First-principles data

BaNi2PAs (P4mm), spins alternating (001) planes by DFT (PBE) → ρ 6.181 g/cc, average nearest-neighbour interatomic distance 2.515 angstrom
Ga2Al2B3As7 (No. 119), P = 5 GPa by PET-OMat-S (machine-learned potential) → V/N 18.2 Å^3/atom
CdZnSe2 (No. 122) by DFT (PBE) → ρ 5.259 g/cc, average nearest-neighbour interatomic distance 2.538 angstrom, cell parameter a 5.987 angstrom, unit-cell parameter c 11.83 angstrom, average distance from the Se site to its 4 nearest neighbors 2.586 angstrom
TaWN2 (No. 44) by DFT (PBE) → N(E) within ~0.2 eV of EF 0.355 states/eV per atom, average vF 5.361 10⁵ m/s
Ba3SrNb2O9 (No. 164) by DFT (PBEsol) → V/N 15.5 Å^3/atom [measured: Ba3SrNb2O9 (P63/mmc): volume 16.33 Å³/atom (diffraction)]
HfTi2CN2 (No. 156) by PET-OMAD-S (machine-learned potential) → incompressibility 250 GPa
Ni2GaSb (Pmn21), +3.6% biaxial strain in the (001) plane by DFT (PBEsol) → cell parameter a 3.800 angstrom, b-axis lattice constant 5.701 angstrom, unit-cell parameter c 5.443 angstrom, ρ 8.699 g/cc, average nearest-neighbour interatomic distance 2.459 angstrom, shortest bond length from Sb to its first coordination sphere 2.533 angstrom
FeCoNi2B2 (No. 42), uniaxial strain ε = -1.2% along [010] by RPBE → net magnetic moment μ 0.50 μ_B/atom
La3NbO7 (Cmcm), +3% biaxial strain in the (001) plane by HSE06 hybrid DFT → calculated band gap Eg 4.29 eV [measured: unstrained La3NbO7 (phase not stated): band gap 3.9 eV (powder)]
MnNbSn2 (No. 4) by PET-OMat-S (machine-learned potential) → Hill-averaged shear modulus GH 22.70 GPa, Hill-averaged Young's modulus 62.50 GPa
Y2GeSiO7 (No. 8) by r²SCAN+rVV10 (remark: doubtful) → hole effective mass (harmonic mean over directions) 2.669 m_e
MgNd (No. 123), -2% (001) biaxial strain by r2SCAN meta-GGA → N(E) within ~0.4 eV of EF 2.457 states/eV per atom, maximum local spin moment 3.247 μ_B, total energy per atom referenced to zero strain 94.35 meV per atom, mean in-plane stress σ∥ (positive = tensile) -1.075 GPa [measured: MgNd (Pm-3m): ordered moment 2.56 μB (for Nd, give or take 0.1, at 1.6 K, by neutron diffraction, on a powder)]